Calculated properties

full-Heusler HfPd2Sn was studied in BEEF-vdW, where its lowest optical phonon at the zone centre (negative if imaginary) equals 94.13 cm⁻¹. AsLa2Se [Pmmn, No. 59] was studied in r²SCAN, where its lowest optical phonon at the zone centre (negative if imaginary) equals 70.36 cm⁻¹. TeTl2 [P-3m1, No. 164] was studied in PET-OMat-S (machine-learned potential), where its lowest optical phonon at the zone centre (negative if imaginary) equals 44.75 cm⁻¹. BaCa2LiSr [P4/mmm, No. 123] was studied in GGA-PBEsol, where its lowest optical phonon at the zone centre (negative if imaginary) equals 13.16 cm⁻¹. Within r²SCAN, enargite-type Cu3PS4 (+0.8% isotropic strain within the (001) plane) is found to have a lowest optical phonon at the zone centre (negative if imaginary) of 67.74 cm⁻¹, a mean electronic relative permittivity of 8.643 and a long-wavelength refractive index (mean over directions) of 2.940. Within HSE, K2Mg2O7Si2 [P-31m, No. 162] (P = 4.5 GPa) is found to have a lowest optical phonon at the zone centre (negative if imaginary) of 144.1 cm⁻¹. Within GGA-PBEsol, Li3NbSe2Te2 [Cmm2, No. 35] is found to have a lowest optical phonon at the zone centre (negative if imaginary) of 33.41 cm⁻¹. Within PET-OMat-S (machine-learned potential), GaLuNi4 [F-43m, No. 216] is found to have a lowest optical phonon at the zone centre (negative if imaginary) of 84.43 cm⁻¹. MgTe3Zn2 [P-4m2, No. 115] was studied in GGA-PBEsol, where its lowest optical phonon at the zone centre (negative if imaginary) equals 32.20 cm⁻¹, its mean lattice thermal conductivity at 300 K equals 8.626 W/(m K), its lattice thermal conductivity across the c axis at 300 K equals 9.786 W/(m K) and its mean lattice thermal conductivity at 300 K with a single isotope of each element equals 8.881 W/(m K). Within Stillinger-Weber (force field), Cd3HgSeTe3 [P3m1, No. 156] is found to have a lowest optical phonon at the zone centre (negative if imaginary) of 32.92 cm⁻¹. Within r²SCAN, NiAs-type CuSn (+2% (0001) biaxial strain, out-of-plane dimension fixed) is found to have a lowest optical phonon at the zone centre (negative if imaginary) of 98.35 cm⁻¹. Within PET-OMat-S (machine-learned potential), C54 TiGe2 [Fddd] (+2% biaxial strain in the (100) plane, other dimensions held) is found to have a lowest optical phonon at the zone centre (negative if imaginary) of 91.48 cm⁻¹. As2B4PSb [Pmm2, No. 25] was studied in DFT-LDA, where its lowest optical phonon at the zone centre (negative if imaginary) equals 136.8 cm⁻¹. BiO2 [C2/c, No. 15] was studied in r2SCAN+D4, where its lowest optical phonon at the zone centre (negative if imaginary) equals 57.62 cm⁻¹, its mean electronic relative permittivity equals 6.298 and its long-wavelength refractive index (mean over directions) equals 2.510. Within EAM (force field), AgPt7 [Fm-3m, No. 225] (in the unit cell of Pt7Ni) is found to have a lowest optical phonon at the zone centre (negative if imaginary) of 77.85 cm⁻¹. Within r²SCAN, WRh3 [P63/mmc] is found to have a lowest optical phonon at the zone centre (negative if imaginary) of 103.8 cm⁻¹. CsRbHOCl [P1] (+0.75% biaxial strain in the (001) plane) was studied in HISS, where its lowest optical phonon at the zone centre (negative if imaginary) equals 34.93 cm⁻¹. Within r²SCAN, AlGaIn2P4 [P3m1, No. 156] (P = 4 GPa) is found to have a lowest optical phonon at the zone centre (negative if imaginary) of 45.03 cm⁻¹. Within r²SCAN, InGaTe [P3m1] (-1% uniaxial strain along [0001]) is found to have a lowest optical phonon at the zone centre (negative if imaginary) of 65.63 cm⁻¹. orthorhombic perovskite GaLaO3 (+1.5% (001) biaxial strain, out-of-plane dimension fixed) was studied in GGA-PBEsol, where its lowest optical phonon at the zone centre (negative if imaginary) equals 80.87 cm⁻¹, its mean electronic relative permittivity equals 5.103 and its long-wavelength refractive index (mean over directions) equals 2.259. Cd2Hg3Te5 [R3m, No. 160] (-3% isotropic strain within the (0001) plane) was studied in Stillinger-Weber (force field), where its lowest optical phonon at the zone centre (negative if imaginary) equals 23.37 cm⁻¹. Within r2SCAN+D3(BJ), H2I5In [P1, No. 1] is found to have a lowest optical phonon at the zone centre (negative if imaginary) of 27.37 cm⁻¹. alpha-Ge3N4 (-2.4% axial strain in the [11-20] direction) was studied in GGA-PBEsol, where its lowest optical phonon at the zone centre (negative if imaginary) equals 110.2 cm⁻¹, its mean electronic relative permittivity equals 5.165 and its long-wavelength refractive index (mean over directions) equals 2.273. In the lab, unstrained Ge3N4 (Fd-3m) shows a refractive index of 2.4 (Brillouin scattering combined with laser ultrasonics). Within MACE-MPA-0 (machine-learned potential), TiAl3-type Pt3Ta (in the unit cell of VPt3) is found to have a lowest optical phonon at the zone centre (negative if imaginary) of 116.8 cm⁻¹.